Computed values

At the rSCAN level, rhodochrosite (MnCO3) in R-3c (remark: not the ground state) shows a calculated band gap of 3.39 eV.
According to PBE0@PBE, CsKCl2 in #63 has a calculated band gap of 6.73 eV.
According to GW (G0W0@PBE), antifluorite Li2S in #225 has a calculated band gap of 5.11 eV.
According to HSE03, Ca2HfZrO6 in P4/mmm has a calculated band gap of 4.80 eV.
At the PBE+D3(BJ) level, Mo2S3Te in #156 shows a calculated band gap of 0.28 eV.
At the TPSS level, 4H diamond (C) in #194 shows a calculated band gap of 4.56 eV. In experiments on C (diamond, Fd-3m), the band gap is 5.47 eV.
At the PBEsol level, Fe7Co in #187 (at 4 GPa) shows a calculated band gap of 0.00 eV.
At the PBE level, ScNbO4 in #65 shows a calculated band gap of 2.06 eV. Experimentally, ScNbO4 (P2/c) has an optical gap of 4.8 eV (from a fit with excitons, not a Tauc plot, at room temperature, by diffuse reflectance, on a powder).
At the GW (G0W0@PBE) level, Mg2SSe in #156 (+2% uniaxial strain along [0001]) shows a calculated band gap of 4.30 eV.
At the SCAN level, Ga2Al4PAs5 in #156 (+1.2% shear strain between [0001] and [1-100]) shows a calculated band gap of 1.38 eV.
At the HSE06@PBE level, Al5InN6 in #123 shows a calculated band gap of 3.54 eV.
According to HSE06@PBE, orthorhombic Ba2In2O5 (-0.75% uniaxial strain along [100]) has a calculated band gap of 2.28 eV. When Ba2In2O5 (Ima2) is measured, the optical gap is 2.94 eV (at an unstated temperature, by diffuse reflectance spectroscopy, on a polycrystal).
At the PBE level, GdCo2Si2 in #139 (+1.2% uniaxial strain along [001]) shows a calculated band gap of 0.00 eV.
According to LDA, Ag2ZnSnTe4 in #121 (-4.5% uniaxial strain along [001], other dimensions held) has a calculated band gap of 0.00 eV.
At the optB88-vdW level, B1 CdSe shows a calculated band gap of 0.00 eV. Experimentally, CdSe (phase not stated) has a band gap of 1.7 eV (bulk macrocrystals).
At the PW91 level, a free-standing 2D crystal of ZrS2 shows a calculated band gap of 1.24 eV.
According to r2SCAN, ScAlNb2O8 in #21 has a calculated band gap of 2.29 eV.
At the PBE level, TaNb3C2N2 in #8 (+1% uniaxial strain along [010]) shows a calculated band gap of 0.00 eV.
At the WC level, SnPb2S3 in #71 shows a calculated band gap of 0.00 eV.
At the PBE+D3(BJ) level, InGaAlN3 in #156 shows a calculated band gap of 1.19 eV.
According to SCAN, a sheet of WMoSe4 (+0.75% uniaxial strain in its plane, at right angles to a shortest lattice vector) has a calculated band gap of 1.53 eV.
According to PBEsol, Ti5MoAl10 in #99 has a calculated band gap of 0.00 eV.
According to PBEsol, TiSi2O6 in #21 has a calculated band gap of 4.21 eV.
At the HSE06@PBE level, SnSO4 in #62 (at 9 GPa) shows a calculated band gap of 4.68 eV.
At the HSE06@PBE level, In6ClBr5 in #12 shows a calculated band gap of 1.53 eV.
At the HSE06@PBE level, MgZnGe2O6 in #8 shows a calculated band gap of 2.32 eV.
At the HSE06@PBE level, phenacite-type Ge3N4 (+1% biaxial strain in the (0001) plane) shows a calculated band gap of 3.36 eV.
According to PBE+D3+U, CuSbCl2I2 in #156 (at 2 GPa) has a calculated band gap of 0.00 eV.
According to rev-vdW-DF2, TiTa2Nb3N6 in P3m1 (+1.6% biaxial strain in the (0001) plane, other dimensions held) has a calculated band gap of 0.00 eV.
According to r2SCAN, Y5AlN6 in #187 has a calculated band gap of 1.25 eV.
At the HSE06@PBE level, Sn2ZrPbO6 in #225 shows a calculated band gap of 2.86 eV.
According to LDA, BiMnSe3 in #12 has a calculated band gap of 0.00 eV.